Computed values

At the DFT (LDA) level, W (space group Im-3m) shows a unit-cell edge length a of 3.136 angstrom, a ρ_calc of 19.80 g/cc and an average nearest-neighbor distance of 2.716 angstrom. Experiment gives it a = 3.165 Å (powder, X-ray diffraction standard value) and a density of 19.3 g/cm³ (cubic). At the DFT-PBE level, the Mn-Fe-Pt-Ni compound MnFePtNi₉ (space group P4mm) shows a unit-cell edge length a of 3.593 angstrom, a length of lattice vector c of 10.77 angstrom, a ρ_calc of 9.960 g/cc, an average nearest-neighbor distance of 2.512 angstrom, a shortest bond length from Fe to its first coordination sphere of 2.491 angstrom and a distance from Fe to its farthest first-shell neighbor of 2.540 angstrom.